Calculated properties

Task: estimate the r2SCAN+rVV10 result for Cu4Ni3Ir in Cmm2.
Answer: magnetic moment 0.27 μB/atom

Task: estimate the hybrid DFT (HSE06) result for TiAl2MnO6 in R3 (remark: not the ground state).
Answer: volume 9.5 Å³/atom

Q: What does HSE12 give for Cu2ZnGeTe4 in I-4 (+1% uniaxial strain along [001])?
A: The calculated band gap is 0.79 eV.

Task: estimate the SCAN result for tetragonal VLaO4 in I4_1/amd (+2.25% biaxial strain in the (001) plane).
Answer: calculated smallest direct gap 3.529 eV

Q: What does CAM-B3LYP give for In2AgF7 in R-3m?
A: The calculated band gap is 5.82 eV.

Task: estimate the MACE-MPA-0 (machine-learned potential) result for Nb3TaRu4 in P4/mmm.
Answer: formation energy -0.23 eV/atom

Task: estimate the DFT (LDA) result for MgRuCo2C in P4/mmm (remark: doubtful).
Answer: formation energy -0.07 eV/atom

Q: What does v2-sregTM give for Ni4LaSi in Cmmm?
A: The density of states within about 0.2 eV of the Fermi level is 0.613 states/eV per atom.

Q: What does PET-OMAD-S (machine-learned potential) give for PtSe2 in P6_3/mmc (remark: doubtful: it includes the strain energy of another functional's geometry)?
A: The formation energy is 0.01 eV/atom.

Task: estimate the hybrid DFT (HSE06) result for SrReF6 in R-3m (on the lattice of BaReF6).
Answer: calculated band gap 4.12 eV

Task: estimate the DFT (LDA) result for NiCo3 in P-6m2 (+1% biaxial strain in the (0001) plane, other dimensions held).
Answer: magnetic moment 1.32 μB/atom

Task: estimate the DFT (r2SCAN) result for Ta4Nb7 in P-1.
Answer: formation energy 0.00 eV/atom

Task: estimate the DFT (PBEsol) result for Cs2SCl4Br2 in I4/mmm.
Answer: elastic constant C13 8.26 GPa, elastic constant C33 16.12 GPa, elastic constant C44 7.70 GPa, Poisson's ratio (Hill average) 0.261, longitudinal speed of sound in a polycrystal 2.386 km/s and transverse speed of sound in a polycrystal 1.357 km/s

Task: estimate the DFT (PBEsol) result for Y5P4Sb in R-3m.
Answer: volume 23.2 Å³/atom

Task: estimate the GW (G0W0@HSE06) result for PbFCl-type LaSF.
Answer: onset of strong absorption (10 per μm) 4.548 eV, reflectance at 589 nm 16.34 %, refractive index at 589 nm 2.357, extinction coefficient at 589 nm 0.000, refractive index at 193 nm 2.721 and extinction coefficient at 193 nm 1.215
In the lab, LaSF (P4/nmm) shows a refractive index of 2.06 (tetragonal, PbFCl type, least principal value, immersion).

Task: estimate the hybrid DFT (HSE06) result for Au3Ir4Fe2 in C2/m.
Answer: density of states within about 0.2 eV of the Fermi level 0.492 states/eV per atom, spin polarisation near the Fermi level -32.02 % and largest spin moment on one atom 3.583 μB

Q: What does DFT (PBEsol) give for Lu2CaO4 in Fd-3m (remark: doubtful)?
A: The hole mass (harmonic mean over directions) is 1.667 m_e.

Task: estimate the rev-vdW-DF2 result for rhombohedral graphite (C) in R-3m (+1.5% uniaxial strain along [11-20]).
Answer: volume 8.9 Å³/atom
Experimentally, unstrained C (R-3m) has a volume of 8.74 Å³/atom (diffraction).

Q: What does DFT (LDA) give for Ga2CoRh4Mg in P4/mmm (+2.4% shear strain between [001] and [110])?
A: The magnetic moment is 0.38 μB/atom.

Task: estimate the DFT (r2SCAN) result for Ta in Im-3m (+2.25% shear strain between [001] and [110]).
Answer: mean distance to the nearest neighbour 2.831 Å, shortest distance from Ta to its first shell of neighbours 2.831 Å and longest distance from Ta to its first shell of neighbours 2.892 Å

Q: What does SevenNet-l3i5 (machine-learned potential) give for Sc3RuCo2Ga3 in P-62m?
A: The formation energy is -0.56 eV/atom.

Task: estimate the rev-vdW-DF2 result for TaMo2VSe8 in P3m1 (+0.75% uniaxial strain along [11-20]).
Answer: volume 20.9 Å³/atom

Task: estimate the r2SCAN+D3(BJ) result for InCs2H4F in P4/mmm.
Answer: electron effective mass 0.48 m_e

Q: What does DFT (r2SCAN) give for ZnCd4S5 in I-4m2?
A: The calculated smallest direct gap is 1.653 eV.